First-principles data

We ran vdW-DF-cx on CuO2Zn (P3m1) (-2% uniaxial deformation along [1-100]) and found that its volume is 11.7 Å³ per atom.

We ran DFT-LDA on Br6CaIn (Fm-3m) and found that its bulk modulus is 28 GPa.

When Ta2WGe2 (P4/mbm) (+1.5% biaxial strain in the (001) plane) is calculated with DFT (PBEsol), the density of states within about 0.2 eV of the Fermi level is 0.579 states/eV per atom, the energy relative to the unstrained cell is 7.042 meV/atom and the mean in-plane stress, positive in tension is 4.521 GPa.

When TaV4Zr (I2_12_12_1) is calculated with PET-OMAD-S (machine-learned potential), the bulk modulus is 149 GPa.

We ran DFT (PBEsol) on L12-ordered CoPt3 and found that its density of states within about 0.2 eV of the Fermi level is 1.369 states/eV per atom, its mean Fermi velocity is 3.365 10⁵ m/s, its spin polarisation near the Fermi level is -39.89 % and its largest spin moment on one atom is 1.903 μB. In experiments on it, the ordered moment is 1.64 μB (Cu3Au type, for Co, atomically ordered).

When Ti3Mo5 (Pbam) is calculated with EAM (force field), the elastic Debye temperature is 399.6 K.

We ran r²SCAN+D3(BJ) on AtI3Si (Pmn2_1) (at 6 GPa) and found that its hole mass (harmonic mean over directions) is 0.619 m_e.

When BrI2Ti (Ama2) (+3% uniaxial deformation along [010]) is calculated with DFT-LDA (remark: doubtful: the k-mesh, or the interpolation on it, may be too coarse), the density of states within about 0.2 eV of the Fermi level is 1.162 states/eV per atom, the spin polarisation near the Fermi level is 83.42 % and the largest spin moment on one atom is 0.523 μB.

When GeLa2N2Rh2Si (Imma) (at 2.5 GPa) is calculated with r2SCAN meta-GGA, the volume is 16.6 Å³ per atom.

When Nb4PbC2 (R-3m) is calculated with HSE06 hybrid DFT, the volume is 15.3 Å³ per atom.

When CuAu-ordered copper indium sulfide (P-4m2) (+0.8% (001) biaxial strain) is calculated with r2SCAN meta-GGA, the median energy of the optical transitions is 4.456 eV, the energy relative to the unstrained cell is 0.610 meV/atom and the mean in-plane stress, positive in tension is 0.626 GPa.

When NiAgCuAl5 (P3m1) is calculated with DFT (PBEsol), the energy of formation is -0.18 eV per atom.

We ran DFT (PBEsol) on CdHf2Mo (P4/mmm) and found that its density of states within about 0.2 eV of the Fermi level is 0.740 states/eV per atom, its mean Fermi velocity is 3.820 10⁵ m/s, its shear modulus (Hill average) is 50.93 GPa, its Young's modulus (Hill average) is 134.8 GPa, its elastic constant C11 is 218.1 GPa and its elastic constant C12 is 104.7 GPa.

When BeCdHgS3 (P3m1) is calculated with MACE-MPA-0 (machine-learned potential), the energy of formation is -0.48 eV per atom.

When Ti3Co3GeSi2 (P-6) (+3% uniaxial strain along [0001]) is calculated with SevenNet-0 (machine-learned potential), the energy relative to the unstrained cell is 4.233 meV/atom and the uniaxial stress, positive in tension is 3.595 GPa.

We ran DFT (PBEsol) on Ag2AlGaSe6Zn2 (P1) (-4.5% uniaxial deformation along [010]) (remark: doubtful: the gap is so narrow that the bands may be inverted) and found that its hole mass (harmonic mean over directions) is 0.775 m_e.

When Gd2Cu2In (P4/mbm) is calculated with HSE12s, the net moment is 3.09 μB per atom.

When CrFe3Se4 (P-43m) is calculated with DFT-LDA (remark: doubtful), the net moment is 0.96 μB per atom.

When As2PbSn4 (P1) is calculated with PET-OMat-S (machine-learned potential), the volume is 31.7 Å³ per atom.

When Ag3Au5Ti4 (I4mm) is calculated with r2SCAN meta-GGA (remark: doubtful: the average over energy may be far from the value at the Fermi level itself, and can even change the other way), the density of states within about 0.4 eV of the Fermi level is 0.401 states/eV per atom.

When Pb4Se2Sn3Te5 (R3m) (-0.75% (0001) biaxial strain) is calculated with DFT (PBEsol), the energy relative to the unstrained cell is 0.763 meV/atom and the mean in-plane stress, positive in tension is -0.520 GPa.

When HfZrTaTe6 (R3) is calculated with r2SCAN meta-GGA, the density of states within about 0.2 eV of the Fermi level is 0.485 states/eV per atom.

When InMg4Pt3 (P4/mmm) is calculated with SCAN+rVV10, the density of states within about 0.2 eV of the Fermi level is 0.284 states/eV per atom.

We ran rev-vdW-DF2 on gallium trichloride (P2_1/c) (at 8 GPa) and found that its volume is 19.4 Å³ per atom. Measurements on GaCl3 (C2/m) at ambient pressure find a volume of 29.31 Å³/atom (diffraction).